[DFT (r2SCAN)] Ba3Ca2Si2N6 in C2/c: electronic band gap at the r2SCAN level without SOC = 1.98 eV
[DFT (r2SCAN)] monoclinic AgCl8Na2Pa in P2/m, monoclinic: electronic band gap at the r2SCAN level without SOC = 0.75 eV
[DFT (r2SCAN)] Sr2BrCl3 in Amm2: electronic band gap at the r2SCAN level without SOC = 5.54 eV
[DFT (r2SCAN)] monoclinic CaHKO4Si in P2_1, monoclinic: electronic band gap at the r2SCAN level without SOC = 5.04 eV
[DFT (r2SCAN)] SiO2 in Cmcm: electronic band gap at the r2SCAN level without SOC = 6.17 eV; vs experiment: SiO2 (α-quartz, P3121): band gap = 8.9 eV
[DFT (r2SCAN)] orthorhombic AlHS2 in Cmc2_1, orthorhombic: electronic band gap at the r2SCAN level without SOC = 2.32 eV
[DFT (r2SCAN)] monoclinic C12H12Cu2O4S4 in P2_1/c, monoclinic: electronic band gap at the r2SCAN level without SOC = 1.71 eV
[DFT (r2SCAN)] HfZrCo2Sb2 in Pm: electronic band gap at the r2SCAN level without SOC = 1.24 eV
[DFT (r2SCAN)] monoclinic C7H5N3S2 in P2_1/c, monoclinic: electronic band gap at the r2SCAN level without SOC = 2.13 eV
[DFT (r2SCAN)] C6H16N2O7P2Zn in P-1: electronic band gap at the r2SCAN level without SOC = 5.66 eV
[DFT (r2SCAN)] tetragonal AlCuMg30O32 in P4/mmm, tetragonal: electronic band gap at the r2SCAN level without SOC = 1.96 eV
[DFT (r2SCAN)] cubic CoGeTa in F-43m, cubic: electronic band gap at the r2SCAN level without SOC = 1.39 eV
[DFT (r2SCAN)] orthorhombic Cs2NiTe2 in Immm, orthorhombic: electronic band gap at the r2SCAN level without SOC = 0.76 eV
[DFT (r2SCAN)] MoO3 in Pna21: electronic band gap at the r2SCAN level without SOC = 2.19 eV; vs experiment: MoO3 (α): band gap = 3.0 eV (approximate, reported values vary from 2.7 to 3.2 eV)
[DFT (r2SCAN)] monoclinic CH3N4NaO2 in P2_1/c, monoclinic: electronic band gap at the r2SCAN level without SOC = 4.22 eV
[DFT (r2SCAN)] LiAl(CN2)2 in Pbcn: electronic band gap at the r2SCAN level without SOC = 4.02 eV
[DFT (r2SCAN)] monoclinic Cl4HgRbTl in P2_1/m, monoclinic: electronic band gap at the r2SCAN level without SOC = 3.23 eV
[DFT (r2SCAN)] C10H8N2O2S2Sn in P-1: electronic band gap at the r2SCAN level without SOC = 2.65 eV
[DFT (r2SCAN)] InTe in C2/m: electronic band gap at the r2SCAN level without SOC = 1.10 eV; vs experiment: InTe (I4/mcm): band gap = 0.22 eV (polycrystal, optical absorption)
[DFT (r2SCAN)] triclinic C5H6N10O in P-1, triclinic: electronic band gap at the r2SCAN level without SOC = 2.38 eV
[DFT (r2SCAN)] tetragonal GeMgSe4Tl2 in I-42m, tetragonal: electronic band gap at the r2SCAN level without SOC = 0.87 eV
[DFT (r2SCAN)] CsCu5Se3 in Pmma: electronic band gap at the r2SCAN level without SOC = 0.37 eV; vs experiment: band gap = 1.4 eV (optical absorption)
[DFT (r2SCAN)] trigonal ordered Cs1.5Na0.5BeH4 in P-3m1, trigonal: electronic band gap at the r2SCAN level without SOC = 4.73 eV
[DFT (r2SCAN)] Ba4LuSbO8 in Cmmm: electronic band gap at the r2SCAN level without SOC = 3.46 eV
[DFT (r2SCAN)] C12H28N4O2P2 in P-1: electronic band gap at the r2SCAN level without SOC = 2.94 eV
[DFT (r2SCAN)] monoclinic Ca2I6Sr in C2/m, monoclinic: electronic band gap at the r2SCAN level without SOC = 3.93 eV
[DFT (r2SCAN)] trigonal BaP2Zn2 in P-3m1, trigonal: electronic band gap at the r2SCAN level without SOC = 0.87 eV
[DFT (r2SCAN)] rhombohedral ISeSrTl in R3m, rhombohedral: electronic band gap at the r2SCAN level without SOC = 2.81 eV
[DFT (r2SCAN)] tetragonal KLu(C2O4)2·4H2O in I4_1/a, tetragonal: electronic band gap at the r2SCAN level without SOC = 3.93 eV
[DFT (r2SCAN)] rhombohedral AgBr3 in R-3m, rhombohedral: electronic band gap at the r2SCAN level without SOC = 0.35 eV
[DFT (r2SCAN)] tetragonal As2RaSi in I-42d, tetragonal: electronic band gap at the r2SCAN level without SOC = 0.90 eV
[DFT (r2SCAN)] RbCuNb3Cl9 in P-1: electronic band gap at the r2SCAN level without SOC = 1.14 eV